{"compound": "Pb2FeNbO6", "space_group": "Fm-3m", "system": "with the lattice vectors of Pb2AlNbO6", "method": "DFT-r2SCAN", "average nearest-neighbour interatomic distance [Å]": 2.109, "mean bond length between the Fe site and its 6 nearest neighbours [Å]": 1.936}
{"compound": "Fe2Se3", "space_group": "R-3", "method": "DFT-PBEsol", "magnetic moment [Bohr magnetons per atom]": 0.37}
{"compound": "MgZr3C", "space_group": "Pm-3m", "method": "DFT (LDA)", "remark": "doubtful: it includes the strain energy of another functional's geometry", "E_f [eV/atom]": -0.36}
{"compound": "Mn3S2Te", "space_group": "P63mc", "method": "DFT-PBEsol", "atomic volume [Å3/atom]": 23.8}
{"compound": "Ti7Te", "space_group": "Fm-3m", "system": "at 12 gigapascals", "method": "GFN1-xTB (tight binding)", "atomic volume [Å3/atom]": 17.0}
{"compound": "Ni2MoS2Se4", "space_group": "P3m1", "system": "with the lattice vectors of V2MoS2Se4", "method": "DFT (LDA)", "density of states within about 0.2 eV of the Fermi energy [states/eV per atom]": 0.429}
{"compound": "Fe4Ni5", "space_group": "I4/m", "method": "DFT-PBEsol", "a [Å]": 8.658, "unit-cell edge length c [Å]": 2.603, "ρ [g/cm3]": 8.797, "average nearest-neighbour interatomic distance [Å]": 2.424, "minimum first-shell distance around Ni [Å]": 2.419, "maximum first-shell bond length around nickel [Å]": 2.883}
{"compound": "Pt6In2SnSb", "space_group": "P-6m2", "method": "DFT-HSE06", "calculated VBM–CBM gap [eV]": 0.00}
{"compound": "RhPd4Zn5", "space_group": "P4/mmm", "system": "+2% [001] uniaxial strain", "method": "MACE-MPA-0 (machine-learned potential)", "atomic volume [Å3/atom]": 14.3}
{"compound": "Cs2CeI6", "space_group": "P-3m1", "method": "PET-OMat-S (machine-learned potential)", "atomic volume [Å3/atom]": 50.4}
{"compound": "La2Pd2Cd", "space_group": "P4/mbm", "method": "DFT-PBEsol", "remark": "doubtful", "density of states within about 0.2 eV of the Fermi energy [states/eV per atom]": 0.705}
{"compound": "CeY2In3", "space_group": "P4/mmm", "method": "PBEsol+U", "density of states within about 0.2 eV of the Fermi energy [states/eV per atom]": 1.647, "spin polarisation near the Fermi level [%]": 48.64, "maximum site-projected spin moment [μ_B]": 0.686}
{"compound": "stibnite Sb2S3", "space_group": "Pnma", "method": "MACE-MPA-0+D3(BJ) (machine-learned potential)", "atomic volume [Å3/atom]": 24.0, "measured": "volume = 24.37 Å³/atom (diffraction)"}
{"compound": "UBi2", "space_group": "Pnma", "method": "DFT-r2SCAN", "atomic volume [Å3/atom]": 31.1, "measured": "UBi2 (P4/nmm): volume = 29.33 Å³/atom (diffraction)"}
{"compound": "tetragonal SrHfO3", "space_group": "I4/mcm", "system": "-1.5% [110] uniaxial strain", "method": "DFT-HSE06", "calculated direct gap Eg,dir [eV]": 5.701, "strain energy [meV/atom]": 2.923, "uniaxial normal stress (compression negative) [GPa]": -4.437, "measured": "SrHfO3 (Pnma): band gap = 6.1 eV (film, spectroscopic ellipsometry)"}
{"compound": "CIF3", "space_group": "Cmc21", "system": "(010) plane strained biaxially by +0.75%", "method": "r2SCAN+D3(BJ)", "atomic volume [Å3/atom]": 19.7}
{"compound": "Mn2Ga3", "space_group": "P-3m1", "method": "DFT (LDA)", "atomic volume [Å3/atom]": 13.9}
{"compound": "AgAlSTe", "space_group": "I212121", "method": "vdW-DF3-opt2", "calculated direct gap Eg,dir [eV]": 1.085}
{"compound": "ZrSnPtS6", "space_group": "P3m1", "method": "HSE06+D3", "calculated VBM–CBM gap [eV]": 1.41}
{"compound": "CdHgSeTe", "space_group": "Pmm2", "system": "+3% biaxial strain in the (010) plane", "method": "DFT-HSE06", "calculated direct gap Eg,dir [eV]": 0.228}
{"compound": "Mn5Pt4Au", "space_group": "P4/mmm", "method": "DFT-r2SCAN", "remark": "not the ground state", "E_f [eV/atom]": -0.60}
{"compound": "HfSn2S6", "space_group": "P-31m", "method": "HSEsol", "calculated VBM–CBM gap [eV]": 1.42}
{"compound": "CaSbSe3", "space_group": "R-3", "system": "on the lattice of CaSbS3", "method": "r2SCAN+D3(BJ)", "calculated direct gap Eg,dir [eV]": 1.555}
{"compound": "Sc4PtNi2Ge", "space_group": "R-3m", "method": "DFT-r2SCAN", "bulk modulus B [GPa]": 119}
{"compound": "tetragonal YOF", "space_group": "P4/nmm", "method": "PET-OMat-S (machine-learned potential)", "lowest zone-center optical phonon frequency (negative if imaginary) [cm^-1]": 113.0}
{"compound": "InS", "space_group": "Pnnm", "system": "+0.5% [001] uniaxial strain", "method": "DFT-r2SCAN", "directionally averaged hole effective mass (harmonic mean) [m_e]": 0.552, "strain energy [meV/atom]": 0.120, "uniaxial normal stress (compression negative) [GPa]": 0.307}
{"compound": "CsHg2AlTe4", "space_group": "I222", "method": "PBEsol+D3(BJ)", "remark": "doubtful: it relaxed to a cell whose proportions differ from the given one's by over 8%", "atomic volume [Å3/atom]": 33.4}
{"compound": "TiNb", "space_group": "Pmm2", "method": "BEEF-vdW", "density of states within about 0.2 eV of the Fermi energy [states/eV per atom]": 1.896}
{"compound": "TaTi2Se6", "space_group": "C2/m", "system": "with the lattice vectors of TaSn2Se6", "method": "rVV10", "calculated VBM–CBM gap [eV]": 0.00}
{"compound": "NaAlAs", "space_group": "C2/m", "system": "on the lattice of NaInAs", "method": "r2SCAN+D3(BJ)", "remark": "doubtful: the gap is so narrow that the bands may be crossed or inverted", "calculated direct gap Eg,dir [eV]": 1.005}
{"compound": "BeZnSeTe", "space_group": "P2221", "method": "DFT-HSE06", "E − E(Pmm2 ordering) [meV/atom]": -1.200}
{"compound": "Cs2Ca2AsSb", "space_group": "P4mm", "system": "with the lattice vectors of Cs2Sr2AsSb", "method": "DFT-PBEsol", "remark": "doubtful", "directionally averaged hole effective mass (harmonic mean) [m_e]": 2.093}